DFT results

Experiment gives CuSbS2 (Pnma) a band gap of 1.5 eV.
Q: What does LC-ωPBE give for chalcostibite CuSbS2 (structure relaxed with r2SCAN+rVV10)?
A: The computed electronic band gap is 6.0 eV.

Task: estimate the BEEF-vdW result for tetragonal CeC2 (I4/mmm) (remark: in its own antiferromagnetic order).
Answer: net magnetic moment μ 0.0 μ_B/atom

Q: What does PBE+D3 give for Re2P (Pnma)?
A: The ΔH_f is -0.4 eV per atom.

Measurements on K2EuGeSe5 (P21/c) find a band gap of 1.84 eV (monoclinic).
Q: What does r2SCANh give for K2EuGeSe5 (P21/c)?
A: The computed electronic band gap is 1.2 eV.

In the lab, Ni2VGa (Fm-3m) shows a = 5.806 Å (diffraction).
Task: estimate the PBE0 result for L21 Ni2VGa.
Answer: a 5.743 Å

Task: estimate the DFT (r2SCAN) result for K2Mn(SO4)2·2H2O (P-1).
Answer: cohesive energy 4.18 eV per atom

Measurements on InAs (F-43m) find a formation enthalpy of -0.304 eV/atom (298 K).
Task: estimate the r2SCAN+D4 result for ZB InAs.
Answer: ΔH_f -0.4 eV per atom

Measurements on SnGeS3 (P21/c) find a band gap of 2.23 eV.
Task: estimate the optB86b-vdW result for SnGeS3 (P21/c).
Answer: computed electronic band gap 1.3 eV